Simulation summary

crystal, space group, system, functional, remark, result, measured
YSn₂TaN₄, "P3̄m1, #164", -, r2SCAN+rVV10, -, theoretical E_g 0.00 eV, -
La3GaP4, Pnma, -, r2SCAN+rVV10, -, theoretical E_g 0.00 eV, -
C₃₆N₂S₅ (201) surface, "C2, #5", -, r2SCAN+rVV10, may be polar, surface formation energy 0.24 J/m², -
PtS, "P4₂/mmc, #131", -, HSE06 hybrid DFT, -, theoretical minimum vertical gap between the valence and conduction bands 1.82 eV; mass density 10.13 g/cm³; energy above the convex hull of competing phases -197 meV/atom, "band gap = 0.64 eV (tetragonal, B17, polycrystal, thermal gap, p-type), density = 10.06 g/cm³"
Bi₂Ga₄O₈(O₂), "P2₁/c, #14", -, HSE06+D3, -, ΔH_f -1.60 eV per atom, -
hexagonal close-packed Ir, -, no spin, r2SCAN meta-GGA, -, mean atomic volume 14.3 Å^3/atom, Ir (Fm-3m): volume = 14.15 Å³/atom (diffraction)
Co₂Rh (100) surface, "Pnma, #62", -, r2SCAN meta-GGA, -, surface formation energy 2.15 J/m², -
TaCoAs₂ (101̄1) surface, "P6₃/mmc, #194", no spin, r2SCAN meta-GGA, -, surface formation energy 1.65 J/m², -
Ca₃SeF₄, "R3̄m, #166", -, r2SCAN meta-GGA, -, theoretical E_g 3.31 eV, -
VMn₄B₃ (103) surface, "I4/mcm, #140", -, r2SCAN meta-GGA, -, surface formation energy 2.59 J/m², -
CoRuO3, Pmn21, -, r2SCAN+U, -, mass density 6.30 g/cm³; energy above the convex hull of competing phases 35 meV/atom; density of states at the Fermi energy 0.24 per eV per atom, -
Y₂TaS₅, "C2/m, #12", -, r2SCAN+rVV10, -, mean atomic volume 19.6 Å^3/atom, -
CoNi₂P, "I4̄, #82", -, DFT (PBEsol), -, mean atomic volume 10.5 Å^3/atom, -
Ag2ScSbO5, C2, -, r2SCAN+rVV10, -, ΔH_f -1.71 eV per atom, -
Mg₂PtTe, "R3̄m, #166", -, r2SCAN meta-GGA, -, ΔH_f -0.54 eV per atom, -
Li₃WO₄(OH), "P1̄, #2", (011̄) facet, r2SCAN meta-GGA, -, surface formation energy 0.49 J/m², -
MnS, "P6₃/mmc, #194", transition: Néel, HSE06 fit to orders, -, mean-field Néel temperature T_N from HSE06 energy mapping 634 K; Curie–Weiss temperature Θ_CW from a spin-model fit to HSE06 energies of magnetic orders -936 K; magnon bandwidth from HSE06 energy mapping 71 meV; spin-wave velocity v_sw from exchange constants fitted to magnetic orders in HSE06 32.1 km s⁻¹, MnS (Fm-3m): Curie-Weiss temperature = -465 K
MgFe₄O₅, "P1̄, #2", -, r2SCAN+U, -, modulus of rigidity 71 GPa; E 187 GPa, -
Mn₂SiO₄, "Fddd, #70", -, r2SCAN meta-GGA, -, maximum local magnetic moment 4.08 Bohr magnetons; saturation magnetisation μ_0M_s 0.00 T; energy advantage of parallel spin alignment over the best alternative arrangement -58 meV per magnetic atom, "Mn2SiO4 (tephroite, Pnma): ordered moment = 4.33 μB (single crystal, for Mn, 20 K, M2 site, antiferromagnetic component, in applied magnetic field, polarized neutron diffraction)"
TiSbCO5, C2/m, -, r2SCAN+U+rVV10, -, mean atomic volume 15.4 Å^3/atom, -
Ag₂O₃, "Fdd2, #43", -, r2SCAN meta-GGA, -, ΔH_f -0.05 eV per atom, formation enthalpy = 33.9 kJ/mol (298 K)
TbTm₄OsTe₄, "P2₁/m, #11", -, r2SCAN+rVV10, -, mean atomic volume 28.0 Å^3/atom, -
PdCu₂Sb₂, "P2₁/m, #11", -, r2SCAN+rVV10, -, mass density 8.52 g/cm³; energy above the convex hull of competing phases 97 meV/atom; cohesive energy E_c 3.78 eV per atom; density of states at the Fermi energy 0.32 per eV per atom, -
BaTi2PdAs4, P63/mmc, -, r2SCAN meta-GGA, -, mass density 6.25 g/cm³; energy above the convex hull of competing phases 313 meV/atom; cohesive energy E_c 4.05 eV per atom; density of states at the Fermi energy 0.70 per eV per atom, -
Ba5Sb4, Cmce, -, r2SCAN+rVV10, -, compression modulus 31 GPa, -
TlCuFe2Se2S2, I-4m2, -, r2SCAN meta-GGA, -, compression modulus 54 GPa, -
Na4MgWO6, P-1, -, r2SCAN+rVV10, -, mean atomic volume 11.2 Å^3/atom, -
Li₅NbP₃, "Imm2, #44", "double counting: fixed, bands: r2scan, kelvin: 300", r2SCAN+DMFT at 300 K with a fixed double counting, -, magnetic-ion contribution to the states at the poorer edge of the DMFT gap (0 if there is no gap or a wide band sets it) 0.00 %, -
NbCr₂C₂, "R3̄m, #166", "double counting: fixed, bands: pbesol, kelvin: 600", PBEsol+DMFT at 600 K with a fixed double counting, -, magnetic-ion contribution to the states at the poorer edge of the DMFT gap (0 if there is no gap or a wide band sets it) 0.00 %, -
VFe, "Fd3̄m, #227", -, r2SCAN meta-GGA, -, mass density 7.23 g/cm³; cohesive energy E_c 4.74 eV per atom; density of states at the Fermi energy 0.321 per eV per atom, -
VWN₃, "Pca2₁, #29", -, r2SCAN+rVV10, -, mean atomic volume 9.6 Å^3/atom, -
V₆RuTl (110) surface, "Pm3̄, #200", -, r2SCAN meta-GGA, -, surface formation energy 2.41 J/m², -